Simulation summary

formula  space group  theory  result  measured
orthorhombic LaCuAl  Imm2  PBEsol  theoretical band gap 0.00 eV  -
tetragonal ScNbV2P2  I4mm  PBEsol+DMFT  largest lasting moment of a d shell in the paramagnet 0.137 μB; largest instantaneous moment of a d shell 1.788 μB; mass enhancement of the quasiparticles 1.159  -
rhombohedral ordered Ga0.75Al0.25As0.75P0.25  R3m  r2SCAN  formation energy -0.51 eV/atom  -
CuAu-ordered CuInS2  P-4m2  BEEF-vdW  bulk modulus 60 GPa  CuInS2 (I-42d): bulk modulus = 75 GPa